DFT results

We ran r²SCAN+rVV10 on AlMg2AgSe4 [#121] and found that its ΔHf is -1.1 eV/atom.
When Cu2Mg2Ca3As4 [#164] is calculated with AMSET without the carriers' screening of phonons (r²SCAN's bands fitted to HSE06's, with spin-orbit coupling), the electron drift mobility μ computed using AMSET at a carrier density of 10¹⁹ cm⁻³ and 300 K is 65 cm²/Vs.
When Ti3ZrO8 [#3] is calculated with DFT-HSE06, the static dielectric constant is 63.
We ran r²SCAN+rVV10 on Cd3Hg3TlGeAs3Se12 [#146] and found that its calculated energy band gap is 2.0 eV.
We ran r²SCANh, of the electrons alone, at long wavelengths on Bi8Zr3Ti5O28 [P1] and found that its refractive index is 2.331 and its optical anisotropy Δn is 0.038.
We ran DFT-r2SCAN on the (100) surface of Ba4Pb3Ti4Nb4O24 [P-42m] (remark: perhaps lowered by a distortion) and found that its surface energy σ is 0.9 J/m².
When spinel magnesium cobaltite (2 1 1) (spin polarisation off) is calculated with DFT-r2SCAN (remark: may be polar), the surface energy σ is 2.4 J/m².
When CoFe3Si4 [#143] is calculated with DFT-PBEsol, the mean atomic volume is 11 Å³ per atom.
We ran Boltzmann equation in PET-MAD, on a structure that the potential relaxed and DFT didn't on Zn3Ga2Ge3N8 [P-4] (temperature: 300) and found that its off-diagonal fraction κOD/κL at 300 K (phonon Boltzmann transport, MLFF) is 0.48 %, its fractional four-phonon scattering rate Γ4/Γ_tot of heat-carrying phonons at 300 K from the Boltzmann transport equation (BTE) using an ML interatomic potential is 3.3 %, its phonon mean-free-path at a normalised accumulated thermal conductivity of 0.5 at 300 K (Peierls–Boltzmann equation, ML interatomic potential) is 380.4 nm, its κL along a at 300 K (MLIP, BTE) is 68.84 W/m·K, its κL along b at 300 K (BTE, MLIP) is 68.84 W/m·K and its κL along c at 300 K (MLIP-BTE) is 67.16 W/m·K.
When platinum diselenide (PtSe2) [#227] (temperature: 300) is calculated with Boltzmann equation in PET-MAD, on a structure that the potential relaxed and DFT didn't, the off-diagonal fraction κOD/κL at 300 K (phonon Boltzmann transport, MLFF) is 1.02 %, the fractional four-phonon scattering rate Γ4/Γ_tot of heat-carrying phonons at 300 K from the Boltzmann transport equation (BTE) using an ML interatomic potential is 8.4 %, the phonon mean-free-path at a normalised accumulated thermal conductivity of 0.5 at 300 K (Peierls–Boltzmann equation, ML interatomic potential) is 208.7 nm, the κL along a at 300 K (MLIP, BTE) is 15.52 W/m·K, the κL along b at 300 K (BTE, MLIP) is 15.52 W/m·K and the κL along c at 300 K (MLIP-BTE) is 15.52 W/m·K. In experiments on PtSe2 (P-3m1), the thermal conductivity is 39.3 W/(m K) (in the basal plane, 119 nm thick flake, from Eg mode, optothermal Raman) and the thermal conductivity is 4.6 W/(m K) (give or take 0.7, along c, at room temperature, by frequency-domain thermoreflectance, on a bulk crystal).
When TaTiO3N [#4] is calculated with r²SCANh, the calculated lowest direct bandgap is 3.48 eV, the calculated E_gap with SO coupling is 3.35 eV, the density ρ is 7.93 g/cm^3 and the signed distance to the hull of all other phases (positive above) is 54 meV per atom.
We ran DFT-r2SCAN on Zr5Mg2YCN7 [#107] and found that its G-modulus is 168 GPa and its Young's modulus (Y) is 403 GPa.
We ran isotropic Eliashberg theory in r²SCAN on Nb4SiC3 MAX phase (spin-orbit: if heavy) and found that its Tc from the isotropic Eliashberg equations using r2SCAN with any SOC correction applied is 10.5 K.
We ran DFT-r2SCAN on the (0 0 1) facet of LTB (Li2B4O7) [#110] and found that its surface energy σ is 1.2 J/m².
We ran DFT-r2SCAN on delta-InNi (2 2 1) (spin polarisation off) and found that its surface energy σ is 1.2 J/m².
When VTa2O6 [#60] (temperature: 300) is calculated with r²SCAN+U (remark: without scattering by spins), the phonon thermal conductivity κph in the direction where it is highest, from the Boltzmann equation with r2SCAN+U at 300 K is 9.95 W/m·K, the average lattice thermal conductivity of the isotopically pure crystal at 300 K (BTE, r2SCAN+U) is 7.71 W/m·K, the BTE-calculated LTC along the a axis at 300 K using r2SCAN+U is 5.88 W/m·K, the b-axis κL at 300 K from the phonon BTE with r2SCAN+U is 7.25 W/m·K and the phonon thermal conductivity in the c direction at 300 K from the BTE with r2SCAN+U force constants is 9.95 W/m·K.
We ran DFT-r2SCAN on IrRh2 [#194] and found that its density ρ is 15.85 g/cm^3, its signed distance to the hull of all other phases (positive above) is 32 meV per atom, its E_coh per atom is 6.00 eV/atom and its DOS at the Fermi level is 1.19 per eV per atom.
When CaSb2Te4 [#166] is calculated with strained cells' levels (r²SCAN, without spin-orbit coupling), the deformation potential Ξ of the conduction band is 3.5 eV.
We ran r²SCAN+rVV10 on the (3 0 1) facet of beryllium tungstate (BeWO4) [#82] and found that its surface energy σ is 0.6 J/m².
When LiFeAs [I-4m2] is calculated with DFT-r2SCAN, the K0 is 61 GPa. Experiment gives LiFeAs (P4/nmm) a bulk modulus of 57.3 GPa (powder, X-ray diffraction in a helium-loaded diamond anvil cell).
We ran DFT-HSE06 on Ag2ZnGeS4 [I-42m] and found that its calculated lowest direct bandgap is 1.72 eV. When Ag2ZnGeS4 (I-42m) is measured, the band gap is 2.5 eV (tetragonal).
When GaZnCsTe3 [#15] is calculated with DFT-r2SCAN, the ΔHf is -0.8 eV/atom.
We ran strained cells' levels (r²SCAN, without spin-orbit coupling) on tellurobismuthite (bismuth(III) telluride) (temperature: 300, bands: hse06, carriers: holes, doping: 19) and found that its hole deformation potential is 4.2 eV.
We ran DFT-r2SCAN on Pt5SeS4 [#84] and found that its K0 is 138 GPa.